Simulation summary

Crystal  Space group  Case  measured  Theory  Remark  Result
KCu3O2  P2  -  -  MACE-MPA-0 (machine-learned potential)  -  lowest optical phonon at the zone centre (negative if imaginary) 48.32 cm⁻¹
Au₈TaZr  No. 65  -  -  PBEsol  -  formation energy -0.2 eV per atom
CaCuGa6  P4/mmm  -  -  PBEsol  -  volume 18 Å³ per atom
Au₂MgMnN₂Ni₄  No. 139  -1% biaxial strain parallel to (100)  -  r2SCAN  not the ground state; without LO-TO splitting  highest zone-center phonon 659 cm⁻¹
AlGaY₂  No. 123  -  -  HSE06  -  formation energy -0.6 eV per atom
Ag₂CsRbTe₂  No. 164  -  -  HSE06  -  calculated smallest direct gap 1.327 eV
O₄ScV  No. 88  in the LuVO₄ lattice  unstrained O4ScV (I41/amd): optical gap 3.49 eV (77 K, lowest band of the luminescence excitation spectrum)  N12-SX  -  calculated smallest direct gap 3.962 eV
Ni₆Rh₃Sc₂Y  No. 12  -  -  HSE06  doubtful: it relaxed to a cell whose proportions differ from the given one's by over 8%  volume 14 Å³ per atom
AlTiW  No. 107  -  -  PBEsol  -  formation energy -0.1 eV per atom
Ca₂HfSb₄Ti  No. 10  -  -  r2SCAN  -  formation energy -0.9 eV per atom
Hf₃O₈Sn  No. 121  +1.2% biaxial strain parallel to (001)  -  PBEsol  -  energy relative to the unstrained cell 5.196 meV/atom; mean in-plane stress, positive in tension 6.141 GPa
Cl₆Cs₂IrRb  No. 225  -  -  HSE12  -  calculated band gap 4.1 eV